First-principles data

GaSc (space group Pm-3m) was studied in r2SCAN meta-GGA, where its volume-normalized absorption cross section of a small nanosphere in water (400–700 nm) equals 13 μm²/μm³ and its volume-normalized absorption cross section of a small nanosphere in water (700–1350 nm) equals 3.2 μm²/μm³. Within r²SCAN+U+rVV10, Cu2TlRb2Cl6 (space group P-1) is found to have a calculated band gap in the presence of spin-orbit coupling of 0.00 eV. Rb3Mg2I2Br5 (space group I4/mmm) was studied in r²SCAN shifted to the HSE06 gap+SOC, where its E_onset (direct absorption, α = 1/μm) equals 4.10 eV, its calculated absorption onset energy minus bandgap equals 0.23 eV, its E_onset (direct absorption, α = 10/μm) equals 5.83 eV, its optical absorption coefficient for vertical transitions at a wavelength of 589 nm equals 0.00 per μm and its theoretical maximum power conversion efficiency of a 0.5 μm thick solar cell from direct absorption equals 0.0 %. Measurements on RuSrO3 (Pnma) find a plasma energy of 3.41 eV (film, Drude-Lorentz fit to ellipsometry). RuSrO3 (space group I4/mcm) was studied in r2SCAN meta-GGA, where its plasma frequency ωp equals 3.02 eV, its √⟨v_F²⟩ equals 4.42 ×10⁵ m/s, its electrical resistivity times electron MFP equals 24.7 ×10⁻¹⁶ Ω m², its minimum plasma energy ħω_p equals 3.00 eV, its maximum Drude plasma frequency equals 3.03 eV and its product of resistivity and electron mean free path along the most favourable axis equals 24.6 ×10⁻¹⁶ Ω m².